Computed values

crystal	symmetry	system	lab value	theory	remark	result
KSb$_5$S$_8$	#7	-	-	B3LYP	it relaxed far from the starting structure	lattice constant a 9.279 Å; unit cell dimension b 20.912 Å; c-axis lattice parameter 13.466 Å; unit cell parameter beta 134.83 °
K4Ge(P2S6)2	C2/c	on the r2SCAN+rVV10 structure	-	mTASK	-	calculated direct gap E$_g$^dir 3.27 eV
gadolinium(III) nitride	#225	-	volume 15.62 Å³/atom (diffraction)	HSE	-	volume 15.4 Å³/atom
A15 Mo$_3$Al	-	-	a = 4.95 Å (A15)	vdW-DF2	-	lattice constant a 5.058 Å
Be$_4$Si$_2$O$_7$(OH)$_2$	#36	-	volume 8.94 Å³/atom (diffraction)	HSE	-	volume 9.0 Å³/atom
double perovskite strontium yttrium tantalate	-	-	-	HSE	-	high-frequency relative permittivity 3.84
potassium cadmium cyanide	#227	-	-	BEEF-vdW	-	G (polycrystalline average) 2.53 GPa; Young's modulus (isotropic average) 7.20 GPa; Poisson's ratio of a randomly oriented polycrystal 0.426; elastic constant C$_{11}$ 20.5 GPa; elastic constant C$_{12}$ 13.9 GPa; elastic constant C$_{13}$ 13.9 GPa
rhodium triantimonide	#204	-	formation enthalpy -135.2 kJ/mol (powder, high-temperature direct synthesis calorimetry)	BLYP	-	E$_{form}$ -0.29 eV per atom